Simulation summary

According to r2SCAN meta-GGA, rock-salt tantalum carbide [Fm-3m, cubic] (external pressure of 16 GPa) has an intrinsic resistivity at 300 K of 15.3 μΩ-cm. When TaC (fcc, Fm-3m) at ambient pressure is measured, the resistivity is 30 μΩ cm (293 K). At the PET-OMAD-S (machine-learned potential) level, Al1 Ga1 Sb2 [P-4m2, tetragonal] ((001)-plane biaxial strain: +1.2%) shows a volume of 29.2 Å3/atom. At the PET-OMat-S (machine-learned potential) level, omega-phase titanium ((0001)-plane biaxial strain: -1%) shows a volume of 16.8 Å3/atom. In the lab, unstrained Ti (P63/mmc) shows a volume of 17.66 Å³/atom (diffraction). At the PET-OMAD-S (machine-learned potential) level, tetragonal barium tungstate shows a G_VRH of 24.42 GPa, an E_Hill of 64.52 GPa, an elastic stiffness coefficient c11 of 93.79 GPa, an elastic stiffness coefficient c12 of 56.42 GPa, an elastic stiffness coefficient c13 of 41.49 GPa and an elastic stiffness coefficient c33 of 80.44 GPa.